First-principles data

[HSE06] HfPd6Zn (space group P4/mmm): volume = 15.3 Å³/atom
[PET-OMat-S (machine-learned potential)] Mn2GaB6 (space group R-3m) (remark: without LO-TO splitting): highest zone-center phonon = 902 cm-1
[PBEsol] Au2Zn (space group Cmc21) (remark: without LO-TO splitting): highest zone-center phonon = 200 cm-1
[HSE06] MgZn2SSe2 (space group P3m1): computed band gap = 0.77 eV
[AM05] CsMgAgS2 (space group Cmme), biaxially strained by +3% in the (010) plane: energy relative to the unstrained cell = 7.040 meV/atom, mean in-plane stress, positive in tension = 1.304 GPa
[HSE06] CoPt7Ge2 (space group Cm): spin polarisation near the Fermi level = 7.72 %, largest spin moment on one atom = 2.596 μB
[PET-OMat-S (machine-learned potential)] Hf2TiSb (space group P4/mmm): shear modulus (Hill average) = 49.46 GPa, Young's modulus (Hill average) = 129.3 GPa, elastic constant C11 = 149.5 GPa, elastic constant C12 = 111.1 GPa, elastic constant C13 = 71.24 GPa, elastic constant C33 = 199.4 GPa
[LDA] W3Ir (space group Pm-3n) (remark: without LO-TO splitting): highest zone-center phonon = 264 cm-1
[OFR2] Sc2Ru3Al (space group Cmmm): volume = 15.1 Å³/atom
[AM05+SOC] HfTiNbPd (space group P4mm): density of states within about 0.2 eV of the Fermi level = 0.853 states/eV per atom, mean Fermi velocity = 3.740 10⁵ m/s
[HISS] Cu3Ag (space group P-6m2): elastic Debye temperature = 279.8 K
[r2SCAN] 4H-SiC (space group P63mc), +1% biaxial strain in the (10-10) plane: volume = 10.5 Å³/atom [experiment: unstrained SiC (R3m): volume = 10.34 Å³/atom (diffraction)]